Q: What does OFR2 give for CoPd₄NiSn₂ (space group No. 38)?
A: The computed band gap E_g is 0.0 eV.

Q: What does SCAN0 give for Y2SiO5 (space group Pnma)?
A: The computed band gap E_g is 7.1 eV.
In experiments on Y2SiO5 (C2/c), the optical gap is 6.69 eV (8 K).

Task: estimate the DFT-PBEsol result for Hf4Ru3Zn (space group P4/mmm).
Answer: computed band gap E_g 0.0 eV

Q: What does DFT (LDA) give for C₁₀H₁₂N₂O₄ (space group No. 2)?
A: The computed band gap E_g is 4.0 eV.

Task: estimate the PBEsol+DMFT result for SrNi₂P₂ (space group No. 139) (+2.4% biaxial strain in the (110) plane, other dimensions held).
Answer: computed band gap E_g 0.0 eV
Measurements on unstrained SrNi2P2 (Immm) find a band gap of 0 eV (a metal, no gap).

Q: What does DFT-HSE06 give for TlVF₈ (space group No. 38)?
A: The computed band gap E_g is 3.2 eV.

Q: What does DFT-r2SCAN give for Pb₄Sn₃Te₇ (space group No. 160) (-1.2% biaxial strain in the (0001) plane)?
A: The computed band gap E_g is 0.4 eV.

Q: What does OFR2 give for theta-Al₂Cu (-2.25% uniaxial strain along [100])?
A: The computed band gap E_g is 0.0 eV.
As measured, unstrained Al2Cu (Al2Cu type, I4/mcm) has a band gap of 0 eV (a metal, no gap).

Task: estimate the optB88-vdW result for cubic SrWO₃.
Answer: computed band gap E_g 0.0 eV

Task: estimate the DFT-HSE06 result for HfCoSi (space group No. 62) (+2.4% biaxial strain in the (001) plane).
Answer: computed band gap E_g 0.0 eV

Q: What does DFT-PBEsol give for SrMg₂Ir₄Si₄ (space group No. 121) (-3% uniaxial strain along [100], other dimensions held)?
A: The computed band gap E_g is 0.0 eV.

Q: What does DFT-r2SCAN give for BaSr₃O₈ (space group No. 25) (+3.38% shear strain between [001] and [100])?
A: The computed band gap E_g is 2.8 eV.

Task: estimate the PBEsol+DMFT result for L21 MnCo₂Si (-2% biaxial strain in the (111) plane).
Answer: computed band gap E_g 0.0 eV
When unstrained MnCo2Si (full-Heusler, Fm-3m) is measured, the band gap is 0 eV (metallic, no gap).

Task: estimate the DFT-PBEsol result for In₂S₃ (space group No. 167) (+3.6% shear strain between [11-20] and [1-100]).
Answer: computed band gap E_g 0.4 eV
Experimentally, unstrained In2S3 (I41/amd) has a band gap of 2.1 eV.

Q: What does WC give for WPt₆Sn (space group No. 123)?
A: The computed band gap E_g is 0.0 eV.

Q: What does DFT-r2SCAN give for a sheet of CdSn₅O₆ (+0.8% biaxial strain in its plane)?
A: The computed band gap E_g is 1.8 eV.